1. YScTa2Ir4Sb4 (space group P21), 2 + 2 superlattice: PBEsol average electron effective mass 0.63 m₀
2. tetragonal BeGa2Te4 (beryllium gallium telluride) (space group I-4): PET-OMat-S+D3(BJ) (machine-learned potential) bulk modulus B 39 GPa
3. trigonal Ir-Pb compound Ir2Pb3 (space group P-3m1): PET-OMAD-S (machine-learned potential) Voigt–Reuss–Hill shear modulus 23.81 GPa, Young's modulus E in the Hill approximation 66.51 GPa, elastic stiffness c11 141.2 GPa, elastic stiffness c12 96.00 GPa, elastic stiffness c13 98.69 GPa, elastic stiffness c33 109.1 GPa
4. cubic Sc-Ir-Co compound Sc2IrCo (space group Fm-3m): r2SCAN net spin moment 0.10 Bohr magnetons per atom
5. monoclinic HfZrTiN (hafnium zirconium titanium nitride) (space group Cm), 1:1 superlattice: r2SCAN density ρ 8.388 g cm⁻³, avg. NN distance rNN 2.182 Å, lattice parameter a 16.29 Å, unit-cell edge length b 3.174 Å, cell parameter along the c axis 5.079 Å, conventional unit cell angle β 90.49 degrees
6. trigonal TaNbTe4 (tantalum niobium telluride) (space group P3m1), 4:4 superlattice: HSE06+D3(BJ) DOS within ~0.4 eV of EF 0.618 states/eV per atom
7. rhombohedral CdHgSSe (space group R3m): MACE-MPA-0 (machine-learned potential) elastic stiffness c44 11.10 GPa, frequency of the highest optical mode at Γ in the computed cell 254.4 cm⁻¹, Poisson's ratio (Hill) 0.363, longitudinal wave speed cL in a polycrystal 3.145 km/s, polycrystalline transverse sound velocity 1.460 km/s, Debye temperature ΘD from the average sound velocity 160.0 K
8. trigonal ReWTe4 (rhenium tungsten telluride) (space group P-3m1), 2:2 superlattice: HSE06 computed band-gap energy 0.00 eV
9. orthorhombic Cu-Ti-In compound Cu6TiIn (space group Pmm2), 1:1 superlattice: PBEsol atomic volume 13.0 Å3/atom
10. TiCoPdIn (space group P4/nmm): PBEsol density ρ 9.261 g cm⁻³, avg. NN distance rNN 2.618 Å, lattice parameter a 4.128 Å, cell parameter along the c axis 6.904 Å, average distance d_avg from Ti to the 13 nearest atoms 2.799 Å
11. orthorhombic Ti-Pt compound Ti2Pt3 (space group Cmcm): MACE-MPA-0 (machine-learned potential) formation energy -0.92 eV atom⁻¹
12. tetragonal Mn-Co-Al-Ga compound MnCo3Al2Ga2 (space group P4/mmm), 4:4 superlattice: PET-OMat-S (machine-learned potential) bulk modulus B 157 GPa
13. orthorhombic KRbTiCl5 (potassium rubidium titanium chloride) (space group Pmmm), 1:1 superlattice: HSE06 largest local spin magnetic moment μ_spin 0.885 Bohr magnetons
14. In2O (indium oxide), two-dimensional crystal, bilayer, 0° twist, In over deeper-lying In: HSE06 computed band-gap energy 0.00 eV
15. Rb2ZrBr6 (space group Fm-3m): HSE06 atomic volume 36.1 Å3/atom
16. MoWPt4Co2 (space group Amm2), 1 + 1 superlattice: PBEsol DOS within ~0.4 eV of EF 0.964 states/eV per atom, near-EF spin polarization -16.27 %, largest local spin magnetic moment μ_spin 0.557 Bohr magnetons
17. Pb2CdSnS4 (space group P2/m): LDA (remark: doubtful: it includes the strain energy of another functional's geometry) formation energy -0.55 eV atom⁻¹
18. cubic Ti-Ni compound Ti3Ni (space group Pm-3n): PBEsol formation energy -0.21 eV atom⁻¹
19. cubic W-Co-Pt compound WCo4Pt (space group F-43m): PET-OMat-S (machine-learned potential) Voigt–Reuss–Hill shear modulus 92.51 GPa, Young's modulus E in the Hill approximation 236.2 GPa, elastic stiffness c11 298.2 GPa, elastic stiffness c12 115.6 GPa, elastic stiffness c44 93.31 GPa, frequency of the highest optical mode at Γ in the computed cell 384.1 cm⁻¹
20. cubic NaCaSb (sodium calcium antimonide) (space group F-43m): HSE06 formation energy -0.87 eV atom⁻¹
21. trigonal Al-Ag compound AlAg (space group P-3m1), 4:4 superlattice: PBEsol bulk modulus B 99 GPa
22. cubic La2AlFeO6 (lanthanum aluminum iron oxide) (space group Fm-3m), 1:1 superlattice: LDA (remark: doubtful) formation energy -3.22 eV atom⁻¹
23. tetragonal MnCoRu4Sb2 (manganese cobalt ruthenium antimonide) (space group P4/mmm), 1:1 superlattice: r2SCAN computed band-gap energy 0.00 eV
24. hexagonal YGe2 (yttrium germanide) (space group P6/mmm): PET-OMAD-S (machine-learned potential) atomic volume 20.9 Å3/atom
25. monoclinic Nb-Mo compound NbMo5 (space group C2/m): PET-OMat-S (machine-learned potential) bulk modulus B 235 GPa
26. InNbO4 (space group P21212): WC (remark: doubtful: it includes the strain energy of another functional's geometry) formation energy -2.25 eV atom⁻¹
27. GeP, two-dimensional crystal, bilayer, parallel stacking, P over P: r2SCAN+D3(BJ) ionization potential 5.68 eV
28. orthorhombic ZnSiAsP (space group I2_12_12_1), 1:1 superlattice: PBEsol formation energy -0.23 eV atom⁻¹
29. 1T-ZrTe2: r2SCAN+D3(BJ) formation energy -1.06 eV atom⁻¹ [measured: formation enthalpy -294.1 kJ/mol (powder, 298.15 K, fluorine combustion calorimetry)]
30. orthorhombic ZrTiSi2 (zirconium titanium silicide) (space group Pmn2_1): LAK (remark: doubtful: it includes the strain energy of another functional's geometry) formation energy -0.79 eV atom⁻¹
31. orthorhombic GaAgSeS (space group Pmm2), 1:1 superlattice: HSE06 density ρ 5.135 g cm⁻³, avg. NN distance rNN 2.404 Å, lattice parameter a 3.803 Å, unit-cell edge length b 3.927 Å, cell parameter along the c axis 6.250 Å, average distance d_avg from Se to the 4 nearest atoms 2.546 Å
32. hexagonal Ba-Co-Rh-Pb compound Ba2Co3Rh3Pb4 (space group P6/mmm), 1:1 superlattice: PBEsol+SOC largest single-atom μ_orb (magnitude) 0.059 Bohr magnetons